{"compound": "HfTi2C", "space_group": "Cmmm", "method": "r2SCAN", "calculated energy gap [eV]": 0.00}
{"compound": "CuCd2GaS4", "space_group": "No. 31", "method": "HSE06", "calculated energy gap [eV]": 1.95}
{"compound": "Al72PoO71N24", "space_group": "No. 8", "method": "HSE06", "calculated energy gap [eV]": 3.09}
{"compound": "åkermanite (Ca2MgSi2O7)", "method": "r2SCAN", "calculated energy gap [eV]": 5.23, "expt.": "optical gap 7.0 eV (roughly, between 10 K and room temperature, from the excitation spectra of Eu²⁺)"}
{"compound": "GaGeO3", "space_group": "No. 162", "method": "DD-r²SCANH with spin-orbit coupling", "calculated energy gap [eV]": 5.21}
{"compound": "antiperovskite Y3SnC", "method": "r2SCAN", "calculated energy gap [eV]": 0.00}
{"compound": "MgSnF4", "space_group": "No. 5", "method": "rev-vdW-DF2", "calculated energy gap [eV]": 3.69}
{"compound": "α-Sr3(PO4)2", "space_group": "R-3m", "method": "an optimally tuned hybrid with spin-orbit coupling", "calculated energy gap [eV]": 9.10}
{"compound": "LiYSiO4", "space_group": "No. 14", "method": "HSE06", "calculated energy gap [eV]": 6.97}
{"compound": "Sr10Fe10O29", "space_group": "No. 47", "method": "HSE06", "calculated energy gap [eV]": 0.00}
{"compound": "Al72O71N24S", "space_group": "Cm", "method": "r2SCAN", "calculated energy gap [eV]": 4.17}
{"compound": "CsIn5S8", "space_group": "C2/m", "method": "HSE06", "calculated energy gap [eV]": 2.32}
{"compound": "TlScF6", "space_group": "No. 148", "method": "DD-r²SCANH with spin-orbit coupling", "calculated energy gap [eV]": 8.71}
{"compound": "Rb2AgTaS4", "space_group": "Fddd", "method": "G0W0 with spin-orbit coupling", "calculated energy gap [eV]": 4.24}
{"compound": "IrGa2", "space_group": "No. 225", "method": "r2SCAN", "calculated energy gap [eV]": 0.00}
{"compound": "TaNiP", "space_group": "No. 62", "method": "r2SCAN", "calculated energy gap [eV]": 0.00}
{"compound": "herzenbergite (SnS)", "method": "rev-vdW-DF2", "calculated energy gap [eV]": 0.82, "expt.": "band gap 1.08 eV (300 K, optical absorption)"}
{"compound": "monoclinic Gd2MoO6", "method": "r2SCAN", "calculated energy gap [eV]": 2.42, "expt.": "band gap 3.28 eV (powder, absorption edge from reflection spectrum)"}
{"compound": "ZnGa2S4", "space_group": "No. 111", "method": "DD-RSH-CAM with spin-orbit coupling", "calculated energy gap [eV]": 3.77}
{"compound": "olivine MgNiSiO4", "method": "r²SCAN+U", "calculated energy gap [eV]": 4.38}
{"compound": "CuScW2O8", "space_group": "C2/c", "method": "HSE06", "calculated energy gap [eV]": 1.88}
{"compound": "LuAuO2", "space_group": "No. 166", "method": "HSE06", "calculated energy gap [eV]": 3.52}
{"compound": "Lu7Bi8ZrO32", "space_group": "No. 23", "method": "B3LYP", "calculated energy gap [eV]": 0.00}
{"compound": "SrGa2Te4", "space_group": "No. 66", "method": "DD-r²SCANH with spin-orbit coupling", "calculated energy gap [eV]": 1.05, "expt.": "SrGa2Te4 (I4/mcm): band gap 0.93 eV (powder, 295 K, diffuse reflectance)"}